Computed values

Within LDA, LaAu₅ (space group P6/mmm) is found to have a volume per atom of 19.9 Å³ per atom.
Within PBEsol, ilmenite-type MgGeO3 (space group R-3) is found to have a bulk modulus K of 178 GPa. When it is measured, the bulk modulus is 195 GPa (ilmenite, diamond-anvil powder XRD).
Cu₂Ga₂Ge (space group P3̄m1) (constrained to the Rh₂Ga₂Ge lattice) was studied in PBEsol, where its ρλ along the c-axis equals 9.399 10⁻¹⁶ Ω m².
V₃Mo₂ (space group Fmmm) was studied in PBEsol+DMFT, where its largest persistent d-electron local moment in the paramagnet equals 0.194 μB, its maximum instantaneous local moment of a d shell equals 1.859 μB and its mass enhancement m*/m equals 1.205.
ScHf₃N₂S₂ (space group P3m1) was studied in LDA, where its D(E) averaged from about 0.2 eV below to about 0.2 eV above EF equals 0.368 states/eV per atom.
PdAuAgSn (space group I4̄m2) was studied in MS2, where its D(E) averaged from about 0.2 eV below to about 0.2 eV above EF equals 0.361 states/eV per atom and its avg. Fermi velocity vF equals 9.605 10⁵ m/s.
Within PBEsol, SiGeC₂ (space group P4̄m2) is found to have a bulk modulus K of 204 GPa.
PbCdSn₂Se₄ (space group P2/m) (ε_[100] = +0.75%, uniaxial) was studied in HISS, where its volume per atom equals 26.6 Å³ per atom.
Li₂NaInCl₆ (space group R3) was studied in MACE-MPA-0 (machine-learned potential), where its bulk modulus K equals 22 GPa.
CsIF6 (space group R-3) was studied in r2SCAN+D3(BJ)-ATM (remark: without LO-TO splitting), where its highest optical phonon frequency at Γ equals 566 1/cm.
Within PBEsol, Ti₂Au (space group I4/mmm) is found to have a direction-averaged ρλ of 16.65 10⁻¹⁶ Ω m², a ρ0λ within the basal plane of 18.54 10⁻¹⁶ Ω m², a ρλ along the c-axis of 13.84 10⁻¹⁶ Ω m², a Voigt-Reuss-Hill Poisson ratio ν_VRH of 0.337, a longitudinal acoustic velocity (polycrystalline average) of 4.774 km/s and a transverse sound velocity vt of the polycrystalline aggregate of 2.365 km/s.
BeHg₂Se₂Te (space group Imm2) was studied in HSE06, where its ΔHf equals -0.43 eV per atom.
Within PBEsol, TaIr₃ (space group P6₃/mmc) is found to have a volume per atom of 14.6 Å³ per atom. Measurements on TaIr3 (Pm-3m) find a volume of 14.70 Å³/atom (diffraction).
Within M05, Y₃Ag₄InO₈ (space group R3̄m) is found to have a computed direct band gap of 4.320 eV.
Sc₂In₃YN₆ (space group C2/m) was studied in HSE06, where its computed direct band gap equals 3.406 eV.
BaSrZr₂O₆ (space group Imm2) (constrained to the BaSrPb₂O₆ lattice) was studied in HSE06, where its average nearest-neighbor distance equals 2.243 Å and its average Zr-site bond length (6 nearest neighbors) equals 2.129 Å.
Pd₃SnSe₅ (space group R3) was studied in optB86b-vdW, where its D(E) averaged from about 0.2 eV below to about 0.2 eV above EF equals 0.389 states/eV per atom.
B1 magnesium oxide (ε_[001] = +1%, uniaxial) was studied in optPBE-vdW, where its computed band-gap energy equals 4.66 eV. In the lab, unstrained MgO (Fm-3m) shows a band gap of 7.7 eV (approximate).
Cd₄S₂SeTe (space group Amm2) was studied in PBEsol, where its volume per atom equals 27.7 Å³ per atom.
CdZn₃Se₂Te₂ (space group Cm) (biaxial ε∥ = +3.6%, (001) plane) was studied in PET-MAD-S 1.6+D3(BJ) (machine-learned potential), where its lowest zone-center optical phonon frequency (negative if imaginary) equals 42.90 1/cm.
Within r2SCAN, InBiO₄ (space group P2/c) is found to have a shortest bond length from Bi to its first coordination sphere of 2.047 Å and a longest Bi–neighbour distance in the first coordination sphere of 2.176 Å.
Within HSE06, MnPbO₃ (space group R3̄) (remark: doubtful: it relaxed to a cell whose proportions differ from the given one's by over 8%) is found to have a volume per atom of 17.4 Å³ per atom.
Within AM05, La₂O₃ (lanthanum oxide) (space group Pnma) is found to have a computed band-gap energy of 2.44 eV. When La2O3 (P-3m1) is measured, the band gap is 5.7 eV.
Within PBEsol, K4HClBr2 (space group P2/m) (+1.5% biaxial strain in the (001) plane) is found to have an energy difference ΔE with respect to the unstrained lattice of 1.022 meV atom⁻¹ and an avg. in-plane stress (+ = tension) of 0.345 GPa.